{"compound": "BaLa₂Se₃", "space_group": "P-3m1", "method": "PET-OMat-S (machine-learned potential)", "remark": "without LO-TO splitting", "ω_max(Γ) [cm⁻¹]": 170}
{"compound": "CsBrF2", "space_group": "P63/mmc", "method": "r²SCAN", "remark": "without LO-TO splitting", "ω_max(Γ) [cm⁻¹]": 495}
{"compound": "CaGe₃Mg₄", "space_group": "P4/mmm", "method": "PET-OMAD-S (machine-learned potential)", "remark": "without LO-TO splitting", "ω_max(Γ) [cm⁻¹]": 286}
{"compound": "Cs₆OTe₂", "space_group": "P-3m1", "method": "r²SCAN", "remark": "without LO-TO splitting", "ω_max(Γ) [cm⁻¹]": 219}
{"compound": "ordered Ge₀.₅Si₅.₅C", "space_group": "R3m", "system": "-0.8% uniaxial strain parallel to [0001]", "method": "SevenNet-0 (machine-learned potential)", "remark": "without LO-TO splitting", "ω_max(Γ) [cm⁻¹]": 678}
{"compound": "Ag3RbS2", "space_group": "P-4m2", "system": "at 0.5 GPa", "method": "PBEsol", "remark": "without LO-TO splitting", "ω_max(Γ) [cm⁻¹]": 247}
{"compound": "AlGa₄InNi₆", "space_group": "I4/mmm", "method": "r²SCAN", "remark": "without LO-TO splitting", "ω_max(Γ) [cm⁻¹]": 272}
{"compound": "AlLaZn", "space_group": "Imm2", "method": "SevenNet-0 (machine-learned potential)", "remark": "without LO-TO splitting", "ω_max(Γ) [cm⁻¹]": 223}
{"compound": "CuGeTi₂", "space_group": "P4/mmm", "system": "+1% biaxial strain parallel to (001), zero out-of-plane strain", "method": "PET-OMat-S (machine-learned potential)", "remark": "without LO-TO splitting", "ω_max(Γ) [cm⁻¹]": 301}
{"compound": "AlGa₂Ge", "space_group": "P4/mmm", "method": "PET-OMat-S (machine-learned potential)", "remark": "without LO-TO splitting", "ω_max(Γ) [cm⁻¹]": 181}
{"compound": "Mg3Zn5S5Se3", "space_group": "P3m1", "method": "PET-OMat-S+D3(BJ) (machine-learned potential)", "remark": "without LO-TO splitting", "ω_max(Γ) [cm⁻¹]": 403}
{"compound": "Ba4Zn2SbAsBi2", "space_group": "Cm", "system": "on the lattice of Sr4Zn2SbAsBi2", "method": "PET-OMAD-S (machine-learned potential)", "remark": "without LO-TO splitting", "ω_max(Γ) [cm⁻¹]": 206}
{"compound": "FeGaMnNi", "space_group": "F-43m", "system": "at 5 GPa", "method": "HSE06", "remark": "doubtful: the run may have ended in a false, metastable or unconverged electronic or spin state; without LO-TO splitting", "ω_max(Γ) [cm⁻¹]": 267}
{"compound": "NbO₄Rh", "space_group": "I4₁md", "method": "PBEsol", "remark": "without LO-TO splitting", "ω_max(Γ) [cm⁻¹]": 812}
{"compound": "Ga2AlAsSb2", "space_group": "P3m1", "method": "r²SCAN", "remark": "without LO-TO splitting", "ω_max(Γ) [cm⁻¹]": 358}
{"compound": "Ag₂SeTe₂Ti", "space_group": "Cmc2₁", "method": "r²SCAN", "remark": "without LO-TO splitting", "ω_max(Γ) [cm⁻¹]": 308}
{"compound": "AlB2N3", "space_group": "Cm", "system": "-2% uniaxial strain along [100]", "method": "r2SCAN+rVV10", "remark": "without LO-TO splitting", "ω_max(Γ) [cm⁻¹]": 1322}
{"compound": "LiO₃V", "space_group": "Cm", "method": "PET-OMAD-S (machine-learned potential)", "remark": "without LO-TO splitting", "ω_max(Γ) [cm⁻¹]": 1001}
{"compound": "S₂Se₂TeZr", "space_group": "P-1", "method": "rVV10", "remark": "without LO-TO splitting", "ω_max(Γ) [cm⁻¹]": 277}
{"compound": "MgSe₃Te₂Zn₄", "space_group": "Cm", "method": "PET-MAD-S 1.6 (machine-learned potential)", "remark": "without LO-TO splitting", "ω_max(Γ) [cm⁻¹]": 296}
{"compound": "GeO₂", "space_group": "Pna2₁", "experiment": "GeO2 (rutile-type, P42/mnm): highest zone-centre phonon = 873 cm⁻¹ (300 K, micro-Raman spectroscopy)", "method": "r²SCAN", "remark": "without LO-TO splitting", "ω_max(Γ) [cm⁻¹]": 951}
{"compound": "Mg2CdP2", "space_group": "P3m1", "method": "PET-OMAD-S (machine-learned potential)", "remark": "without LO-TO splitting", "ω_max(Γ) [cm⁻¹]": 315}
{"compound": "Rb₂ScSe₄Y", "space_group": "P2/m", "system": "-1.2% uniaxial strain parallel to [001]", "method": "PBEsol", "remark": "without LO-TO splitting", "ω_max(Γ) [cm⁻¹]": 242}
{"compound": "Na2Te5", "space_group": "C2/m", "method": "PBEsol", "remark": "without LO-TO splitting", "ω_max(Γ) [cm⁻¹]": 145}
{"compound": "Cr2InB2", "space_group": "Cmmm", "system": "+3% uniaxial strain along [010]", "method": "PBEsol", "remark": "without LO-TO splitting", "ω_max(Γ) [cm⁻¹]": 914}
{"compound": "As₂GaIn₅Sb₄", "space_group": "C2", "system": "under biaxial strain of +4.5% in the (001) plane", "method": "r²SCAN", "remark": "without LO-TO splitting", "ω_max(Γ) [cm⁻¹]": 199}
{"compound": "AgAu", "space_group": "Pmma", "system": "on the lattice of PdAu", "method": "PET-OMAD-S (machine-learned potential)", "remark": "without LO-TO splitting", "ω_max(Γ) [cm⁻¹]": 195}
{"compound": "PtCu", "space_group": "Pmmn", "method": "PET-OMAD-S (machine-learned potential)", "remark": "without LO-TO splitting", "ω_max(Γ) [cm⁻¹]": 212}
{"compound": "MoVB4", "space_group": "P6/mmm", "method": "PBEsol", "remark": "without LO-TO splitting", "ω_max(Γ) [cm⁻¹]": 888}
{"compound": "AsPt", "space_group": "P-3m1", "method": "PET-OMat-S (machine-learned potential)", "remark": "without LO-TO splitting", "ω_max(Γ) [cm⁻¹]": 235}
{"compound": "Li2BeSiTe4", "space_group": "I-4", "method": "PBEsol", "remark": "without LO-TO splitting", "ω_max(Γ) [cm⁻¹]": 456}
{"compound": "Li₃O₄U", "space_group": "I4/mmm", "method": "PET-OMat-S (machine-learned potential)", "remark": "without LO-TO splitting", "ω_max(Γ) [cm⁻¹]": 592}